LiTiTe2 (space group P-3m1)
functional: HSE06
largest single-site spin moment (m_max): 0.970 Bohr magnetons

KNaGdTaO5 (100) surface (space group P4/nmm), 11.3 Å thick
functional: r2SCAN
largest single-site spin moment (m_max): 6.938 Bohr magnetons

ZnMnSiO5 (space group P-1)
functional: WC
remark: not the ground state
largest single-site spin moment (m_max): 2.734 Bohr magnetons

PaCl4 (110) surface (space group I4_1/amd), 8.8 Å thick
functional: r2SCAN
largest single-site spin moment (m_max): 1.241 Bohr magnetons

stannite CuMn2InSe4
functional: N12
largest single-site spin moment (m_max): 4.005 Bohr magnetons

Na2HSI (space group P2_1/m), phosphorus incorporated on the sulfur sublattice, 1 of 8 replaced
functional: r2SCAN
remark: doubtful: differences from other cells or methods may come from unequal k-meshes, smearings or other settings
largest single-site spin moment (m_max): 0.112 Bohr magnetons

GdVO4 (space group I41/amd)
functional: HSE12s
largest single-site spin moment (m_max): 6.960 Bohr magnetons

H8CdCuO4Cl4 (space group P-1)
functional: PBEsol
largest single-site spin moment (m_max): 0.581 Bohr magnetons

CrI3 (space group P-31m)
functional: MS1
largest single-site spin moment (m_max): 3.049 Bohr magnetons
experimental value: CrI3 (R-3): ordered moment 3 μB (for Cr, 4 K, neutron powder diffraction)

Ni5O8 (100) surface (space group C2/m), 4.5 Å thick
functional: r2SCAN
remark: not the ground state
largest single-site spin moment (m_max): 1.440 Bohr magnetons

InAl4AsSb4 (space group R3m), neutral Al-on-As antisite, 70-atom cell
functional: HSE06
largest single-site spin moment (m_max): 0.120 Bohr magnetons

LaFeO3 (space group Imma)
functional: HSE12
largest single-site spin moment (m_max): 4.237 Bohr magnetons
experimental value: LaFeO3 (orthorhombic perovskite, Pnma): ordered moment 4.6 μB (for Fe)

Ga6Al2N5P3 (space group Pm), neutral Ga vacancy (site 2 of 6), 32-atom cell
functional: DD-RSH-CAM
largest single-site spin moment (m_max): 0.405 Bohr magnetons

Mn3Ni (100) surface (space group I4/mmm), 3.5 Å thick
functional: r2SCAN
largest single-site spin moment (m_max): 4.042 Bohr magnetons

NpS2 (space group P4/nmm)
functional: HSE06
largest single-site spin moment (m_max): 3.531 Bohr magnetons

K2BaCuN6O12 (space group Fmmm), neutral oxygen vacancy defect (site 3 of 3), 44-atom simulation cell
functional: r2SCAN
largest single-site spin moment (m_max): 0.551 Bohr magnetons

Zr6CrN7 (space group R-3m)
functional: HSE12s
largest single-site spin moment (m_max): 2.636 Bohr magnetons

tetragonal double perovskite Ba2HoTaO6
functional: r2SCAN
largest single-site spin moment (m_max): 3.913 Bohr magnetons

InMnI3, (110) thin film, ca. 8 Å thick, in the ordered crystal's own setting
functional: HSE06
remark: not the ground state
largest single-site spin moment (m_max): 4.557 Bohr magnetons

TiVO4 (space group P21/m), (010) surface, 3.7 Å film
functional: TASK
largest single-site spin moment (m_max): 1.066 Bohr magnetons

GdNbO4 (space group I41/a)
functional: HSE06
largest single-site spin moment (m_max): 6.946 Bohr magnetons

BaCoP2O7 (space group P-1)
functional: r²SCAN+rVV10
largest single-site spin moment (m_max): 2.632 Bohr magnetons

MnF2 (space group Pbcn)
functional: BEEF-vdW
largest single-site spin moment (m_max): 4.566 Bohr magnetons
experimental value: MnF2 (P42/mnm): ordered moment 5.12 μB (for Mn, neutron powder diffraction)

triclinic CuWO4 (space group P-1), rhenium incorporated on the copper sublattice, 1 of 4 replaced
functional: HSE06
remark: not the ground state; doubtful: differences from other cells or methods may come from unequal k-meshes, smearings or other settings
largest single-site spin moment (m_max): 1.679 Bohr magnetons